DFT results

In4BNP4 [R3m, No. 160], -2.4% uniaxial strain along [0001] by HSE06 => calculated band gap 0.34 eV
Mg2Cd8SeSTe8 [P1, No. 1], at 3 GPa by PBEsol => cell volume per atom 30.1 Å3/atom
CuFeHf4P2 [Pm, No. 6], +2% uniaxial strain along [001] by BEEF-vdW => electronic density of states near the Fermi level (within about 0.2 eV) 0.620 states/eV per atom
CsCl-type AlIr by WC => cell volume per atom 13.5 Å3/atom
RhIrCr2Nb4 [P4/mmm, No. 123] by LDA (remark: doubtful: it includes the strain energy of another functional's geometry) => ΔHf -0.19 eV per atom
spinel trigermanium tetranitride, -2.4% biaxial strain in the (110) plane by HSE06 => energy at which optical absorption first reaches 10 per micrometre 5.619 eV, reflectance at 589 nm 15.90 %, 589 nm refractive index 2.326, Im(ñ) at 589 nm 0.000, 193 nm refractive index 2.953, Im(ñ) at 193 nm 0.378; vs measured: unstrained Ge3N4 (Fd-3m): refractive index = 2.4 (Brillouin scattering combined with laser ultrasonics)
BC8 carbon by LDA => calculated band gap 2.59 eV; vs measured: C (diamond, Fd-3m): band gap = 5.45 eV (298 K)
ZrV3O8 [Cm] by MACE-MPA-0 (machine-learned potential) => cell volume per atom 13.0 Å3/atom